BLYP predicts that LuNiSi3 (Cmmm, #65) has a longitudinal acoustic velocity (vL) of 5.56 km/s, a transverse sound speed cT of 3.24 km/s and a T_Debye of 417 K.

DFT (PBE) predicts that 3C-SiC has a longitudinal acoustic velocity (vL) of 12.1 km/s, a transverse sound speed cT of 7.66 km/s and a T_Debye of 1135 K. Experiment gives SiC (F-43m) a longitudinal speed of sound of 11.2 km/s (cubic) and a Debye temperature of 1200 K (3C, 300 K). Experiment gives SiC (phase not stated) a transverse speed of sound of 7220 m/s (ceramic, sintered, high density plate, ultrasound).

r2SCAN+D4 gives LiF a longitudinal acoustic velocity (vL) of 7.59 km/s, a transverse sound speed cT of 4.65 km/s and a T_Debye of 766 K. Experimentally, it has a longitudinal speed of sound of 7.144 km/s (rock salt, 295 K, adiabatic, Hill average from single-crystal constants, ultrasonic pulse), a transverse speed of sound of 4.285 km/s (rock salt, 297 K, adiabatic, Hill average from single-crystal constants, resonance) and a Debye temperature of 732 K (calorimetric, low-temperature limit).

rVV10 predicts that PdIn (Pm-3m, #221) has a longitudinal acoustic velocity (vL) of 3.70 km/s, a transverse sound speed cT of 1.57 km/s and a T_Debye of 197 K.

revPBE predicts that BaMn2Sb2 (I4/mmm) has a longitudinal acoustic velocity (vL) of 3.21 km/s, a transverse sound speed cT of 1.77 km/s and a T_Debye of 191 K. Experiment gives BaMn2Sb2 (I4/mmm) a Debye temperature of 202 K (tetragonal ThCr2Si2-type, calorimetric, heat capacity).

revPBE+D3 predicts that Ge has a longitudinal acoustic velocity (vL) of 4.97 km/s, a transverse sound speed cT of 3.05 km/s and a T_Debye of 351 K. As measured, it has a longitudinal speed of sound of 5.41 km/s, a transverse speed of sound of 3.1 km/s (293 K) and a Debye temperature of 360 K (diamond type).

r2SCAN+D4 predicts that thiospinel MnCr2S4 has a longitudinal acoustic velocity (vL) of 6.11 km/s, a transverse sound speed cT of 3.13 km/s and a T_Debye of 395 K.

optB86b-vdW predicts that KCl has a longitudinal acoustic velocity (vL) of 4.07 km/s, a transverse sound speed cT of 2.27 km/s and a T_Debye of 230 K. In the lab, it shows a longitudinal speed of sound of 3.933 km/s (rock salt, 295 K, Hill average from single-crystal elastic constants, ultrasonic pulse), a transverse speed of sound of 2.18 km/s (sylvite, isotropic polycrystalline average) and a Debye temperature of 235 K (limit as T approaches 0 K).

DFT (PBE) gives B1 NbC a longitudinal acoustic velocity (vL) of 8.63 km/s, a transverse sound speed cT of 5.15 km/s and a T_Debye of 753 K. Measurements on it find a Debye temperature of 761 K (calorimetric, per gram-atom basis, average or preferred value, low-temperature heat capacity).

revPBE predicts that hcp Sc (P6_3/mmc, #194) has a longitudinal acoustic velocity (vL) of 5.56 km/s, a transverse sound speed cT of 3.15 km/s and a T_Debye of 354 K. Experiment gives it a longitudinal speed of sound of 5.57 km/s (polycrystal, transducer transit time), a transverse speed of sound of 3.07 km/s and a Debye temperature of 360 K (low-temperature value).

PBE+D3 gives CaMn2O4 (Pbcm, #57) a longitudinal acoustic velocity (vL) of 6.53 km/s, a transverse sound speed cT of 3.82 km/s and a T_Debye of 563 K.

rev-vdW-DF2 predicts that grossular (Ca3Al2Si3O12) has a longitudinal acoustic velocity (vL) of 9.13 km/s, a transverse sound speed cT of 5.35 km/s and a T_Debye of 806 K. Experiment gives it a longitudinal speed of sound of 9.31 km/s (grossular, 298 K, Voigt-Reuss-Hill average), a transverse speed of sound of 5.43 km/s (grossular (garnet)) and a Debye temperature of 816 K (single crystal, from elastic constants, mean sound speed from measured single-crystal elastic constants).

BLYP predicts that ZnO has a longitudinal acoustic velocity (vL) of 5.83 km/s, a transverse sound speed cT of 2.93 km/s and a T_Debye of 418 K. As measured, ZnO (P63mc) has a longitudinal speed of sound of 6350 m/s, a transverse speed of sound of 2.803 km/s (zincite, polycrystal, 298 K, 99% dense, ultrasonic interferometry) and a Debye temperature of 416 K (wurtzite, extrapolated to 0 K).

rVV10 gives Ti2GeC MAX phase (P63/mmc) a longitudinal acoustic velocity (vL) of 7.23 km/s, a transverse sound speed cT of 4.32 km/s and a T_Debye of 595 K. In the lab, it shows a Debye temperature of 728 K (211 MAX phase, from elastic constants).

PBE+D3 predicts that MAX-phase Ti2AlN has a longitudinal acoustic velocity (vL) of 8.76 km/s, a transverse sound speed cT of 5.39 km/s and a T_Debye of 757 K. Measurements on it find a longitudinal speed of sound of 8.7 km/s (211 MAX phase), a transverse speed of sound of 5.1 km/s (polycrystal, ultrasonic pulse echo) and a Debye temperature of 692 K (211 MAX phase, calorimetric).

r2SCAN+D4 gives hexagonal ReB2 (P63/mmc) a longitudinal acoustic velocity (vL) of 7.69 km/s, a transverse sound speed cT of 4.82 km/s and a T_Debye of 754 K. When ReB2 (P63/mmc) is measured, the Debye temperature is 738 K (polycrystal, 300 K, from elastic constants, resonant ultrasound spectroscopy).

revPBE+D3 predicts that clathrate-I Ba4Au3Ge20 has a longitudinal acoustic velocity (vL) of 3.77 km/s, a transverse sound speed cT of 1.93 km/s and a T_Debye of 224 K. When it is measured, the Debye temperature is 235 K (type-I clathrate, diffraction, single-crystal XRD ADPs).

r2SCAN+D4 predicts that Ti3AlC2 (P63/mmc) has a longitudinal acoustic velocity (vL) of 9.15 km/s, a transverse sound speed cT of 5.73 km/s and a T_Debye of 808 K. When it is measured, the longitudinal speed of sound is 8.88 km/s (polycrystal, ultrasonic pulse-echo), the transverse speed of sound is 5440 m/s (312 MAX phase) and the Debye temperature is 758 K (polycrystal, from elastic constants, ultrasonic pulse-echo).

AM05 gives Ni a longitudinal acoustic velocity (vL) of 6.34 km/s, a transverse sound speed cT of 3.43 km/s and a T_Debye of 517 K. Experiment gives Ni (Fm-3m) a longitudinal speed of sound of 6040 m/s, or 6.04 km/s (298 K), a transverse speed of sound of 3 km/s (polycrystal, 295 K) and a Debye temperature of 450 K (face-centered cubic, calorimetric, low-temperature specific heat).

revPBE+D3 predicts that PbF2 (Fm-3m) has a longitudinal acoustic velocity (vL) of 3.52 km/s, a transverse sound speed cT of 1.71 km/s and a T_Debye of 217 K. In experiments on PbF2 (Fm-3m), the longitudinal speed of sound is 3.407 km/s (fluorite, 298 K, Hill average of single-crystal elastic constants, resonance), the transverse speed of sound is 1.7 km/s (fluorite, 298 K, Hill average of single-crystal elastic constants, resonance) and the Debye temperature is 218.8 K (fluorite, 298 K, from elastic constants, from room-temperature elastic constants, Hill average, resonance).

vdW-DF2 gives LiAlO2 (P41212) a longitudinal acoustic velocity (vL) of 8.18 km/s, a transverse sound speed cT of 4.71 km/s and a T_Debye of 700 K. Measurements on LiAlO2 (phase not stated) find a Debye temperature of 676 K (calorimetric, low-temperature heat capacity).

optB86b-vdW gives alpha-CuInSe2 a longitudinal acoustic velocity (vL) of 3.89 km/s, a transverse sound speed cT of 1.90 km/s and a T_Debye of 215 K. Experimentally, it has a longitudinal speed of sound of 3.77 km/s (diamond-like, literature experiment), a transverse speed of sound of 2.1 km/s (diamond-like, literature experiment) and a Debye temperature of 228 K (calorimetric, adiabatic microcalorimetry from 2 K).

revTPSS gives β-pyrochlore CsOs2O6 a longitudinal acoustic velocity (vL) of 5.76 km/s, a transverse sound speed cT of 3.35 km/s and a T_Debye of 450 K. Experiment gives it a Debye temperature of 232 K (β-pyrochlore).

BEEF-vdW predicts that monoclinic CsH2PO4 (P2_1/m, #11) has a longitudinal acoustic velocity (vL) of 3.21 km/s, a transverse sound speed cT of 1.69 km/s and a T_Debye of 217 K.